Computed values

* SnSiGe2 [P-4m2], P substituting for Ge (next to 4 Si), 1 in 16: HSE06 (remark: doubtful) energy of substitution 0.5 eV
* tetragonal AgHg₂AlSe₄ (100) surface [I-42m], 6.0 Å film: PBEsol+D3 electron affinity 4.0 eV
* MnPdNiGa [I-4m2], (100) surface, 7.6 Å film: HISS (remark: doubtful: it includes the strain energy of another functional's geometry) surface energy 1.5 J/m2
* tetragonal MnCo₅ (110) surface [P4/mmm], 10.3 Å film: r2SCAN spin polarisation of the electronic states near the Fermi level -60.07 %, largest atomic spin magnetic moment 3.888 μB
* tetragonal Pd₃ZnIn₂ [P4/mmm]: HSE06 (remark: doubtful: it includes the strain energy of another functional's geometry) enthalpy of formation -0.7 eV atom⁻¹
* hexagonal KAuTe [P6₃/mmc]: HSE06 calculated HOMO-LUMO energy gap ΔE_HL 0.133 eV
* monoclinic Na₃HClF [C2/m]: HSEsol (remark: doubtful: the cell and its end members may not have kept one structure) E_mix (ref. Na₃HF₂ and Na₃HCl₂, both P-3m1) 55.91 meV/atom
* cubic Sc₂IrAl [Fm-3m], yttrium substituting for scandium (Y_Sc), 1 in 16: PBEsol D(E) averaged from about 0.4 eV below to about 0.4 eV above E_F 0.439 states/eV per atom
* orthorhombic WMoGe₂Si₂ [Amm2]: r2SCAN lattice parameter a 4.616 angstrom, lattice constant b 4.621 angstrom, c 7.992 angstrom
* tetragonal Hf₃RuZn₂ (110) surface [P4/mmm], 4.6 Å film: N12 D(E) averaged from about 0.2 eV below to about 0.2 eV above E_F 1.492 states/eV per atom
* tetragonal Ba₂CoSi₂O₇ [P-42₁m]: HSE06 lattice parameter a 8.234 angstrom, c 5.419 angstrom [observed: a = 8.171, c = 5.337 Å (293 K, diffraction)]
* rhombohedral PtPd₃In₄ [R3], neutral native palladium interstitial (Pdᵢ), 32-atom cell: mTASK D(E) averaged from about 0.4 eV below to about 0.4 eV above E_F 0.259 states/eV per atom